SiGe5N8 in Pm, No. 6, biaxially strained by +0.75% in the (001) plane
functional: DFT-r2SCAN
E_strain: 1.461 meV per atom
mean in-plane normal stress in the tension-positive convention: 2.788 GPa

Au2CuSn3 intermetallic in Cmc2_1, No. 36, biaxially strained by +2% in the (001) plane
functional: DFT-PBE
remark: doubtful
E_strain: 7.037 meV per atom

In2SeS in Pm, No. 6, biaxially strained by -1.2% in the (001) plane
functional: HSE06@PBE
calculated band gap: 1.39 eV

brannerite-type CdV2O6 in C2/m, +1% biaxial strain in the (010) plane
functional: DFT-PBEsol
a: 9.471 Å
cell length b: 3.518 Å
lattice constant c: 7.020 Å
density: 4.795 g cm⁻³
mean NN distance: 1.781 Å
minimum first-shell distance around V: 1.677 Å
observed: CdV2O6 (C2/m): a = 9.37, c = 6.955 Å (powder X-ray diffraction, on the paper's own axes); unstrained CdV2O6 (C2/m): density = 4280 kg/m³

FeB4 in Pnnm
functional: DFT-PBEsol
DOS within ~0.2 eV of EF: 0.317 states/eV per atom

titanium orthosilicate in Cmmm, No. 65
functional: HSEsol
calculated minimum direct band gap: 2.588 eV

Hf2ZrSe3Te3 in P3m1
functional: LDA+SOC
remark: doubtful: it includes the strain energy of another functional's geometry
E_form: -1.07 eV per atom

V7WCN5 in Amm2
functional: DFT-PBE
DOS within ~0.4 eV of EF: 0.570 states/eV per atom

L12 Ru3Nb
functional: r²SCAN+rVV10
elastic stiffness c44: 185.9 GPa
Poisson's ratio (Voigt–Reuss–Hill average): 0.296
polycrystalline longitudinal elastic wave velocity vl: 6.507 km/s
transverse elastic wave velocity in the polycrystal: 3.502 km/s
ΘD (elastic): 477.8 K

SC16 gallium(III) arsenide in Pa-3, No. 205
functional: RPBE
bulk modulus B: 52 GPa
observed: GaAs (F-43m): bulk modulus = 75.4 GPa (298 K, adiabatic)

barium strontium zirconium oxide BaSrZr2O6 in Amm2, No. 38, biaxially strained by -1.5% in the (100) plane
functional: DFT-PBEsol
CBM effective mass: 0.48 mₑ

Al3B3N5As in Amm2, No. 38
functional: rev-vdW-DF2
E_form: -0.56 eV per atom

zinc-blende indium(III) arsenide in F-43m, No. 216, -4.5% (001) biaxial strain, out-of-plane dimension fixed
functional: DFT-PBEsol
mean NN distance: 2.559 Å
minimum first-shell distance around As: 2.559 Å
maximum first-shell bond length around arsenic: 2.559 Å

Nb2S3Se, 2D sheet
functional: PET-OMAD-S (machine-learned potential)
average in-plane Young's modulus of the sheet: 64.82 N/m

GaAgSSe in C2, No. 5, C2 ordered phase
functional: PET-OMAD-S (machine-learned potential)
transverse elastic wave velocity in the polycrystal: 1.844 km/s
ΘD (elastic): 218.9 K

scandium indium gallium sulfide Sc2InGaS6 in P-6m2, No. 187
functional: DFT-r2SCAN
a: 4.070 Å
lattice constant c: 15.37 Å
density: 3.517 g cm⁻³
mean NN distance: 2.500 Å

SiGe in P63/mmc
functional: RPBE
remark: doubtful: it includes the strain energy of another functional's geometry
relative total energy (Imm2 phase taken as zero): 351.5 meV per atom

hafnium zirconium nitride HfZr2N3 in P-3m1, No. 164
functional: PET-OMAD-S (machine-learned potential)
E_form: -1.97 eV per atom

SrCaAsI in Pmm2
functional: PBEsol+D3(BJ)
cell volume per atom: 41.5 Å³ per atom

Al2PAs in R3m, No. 160, biaxially strained by -1.2% in the (0001) plane
functional: DFT-r2SCAN
calculated minimum direct band gap: 2.589 eV

magnesium silver nickel fluoride MgAg2NiF7 in Imma, No. 74
functional: PBE+U
E_form: -2.29 eV per atom

sodium lithium telluride Na5LiTe6 in P-62m, No. 189
functional: PET-OMat-S (machine-learned potential)
E_form: -0.69 eV per atom

Fe2PdZn intermetallic in P4/mmm, No. 123
functional: rVV10
remark: not the ground state
cell volume per atom: 13.7 Å³ per atom

SnGeO2 in Cm, No. 8
functional: vdW-DF-cx
cell volume per atom: 16.1 Å³ per atom

BaSrF4 in P4/mmm
functional: DFT (LDA)
cell volume per atom: 16.6 Å³ per atom

neodymium palladium oxide Nd2PdO4 in I4/mmm, No. 139, constrained to the Nd2CuO4 lattice
functional: DFT-PBEsol
magnetic moment per atom: 0.81 μB per atom

cobalt vanadium selenide CoVSe4 in Cmmm, No. 65, at p = 2.5 GPa
functional: BLYP
cell volume per atom: 20.9 Å³ per atom

PdRbCsIBr5 in Imm2, No. 44
functional: SevenNet-0 (machine-learned potential)
E_form: -1.09 eV per atom

Fe2AsSb in Amm2, No. 38, biaxially strained by +3% in the (001) plane
functional: PET-OMat-S (machine-learned potential)
E_strain: 15.96 meV per atom
mean in-plane normal stress in the tension-positive convention: 5.276 GPa

indium gallium telluride InGa3Te4 in P3m1, No. 156
functional: r²SCAN+D3(BJ)
remark: doubtful: it includes the strain energy of another functional's geometry
E_form: -0.40 eV per atom

CdHgPCl in Pmm2, +1.2% biaxial strain in the (010) plane
functional: DFT-PBE
CBM effective mass: 0.19 mₑ

MgBaTe2O7 in Ama2, No. 40, under uniaxial strain of +3% in the [100] direction
functional: DFT-PBE
remark: doubtful
harmonic mean of the directional hole effective masses: 2.157 mₑ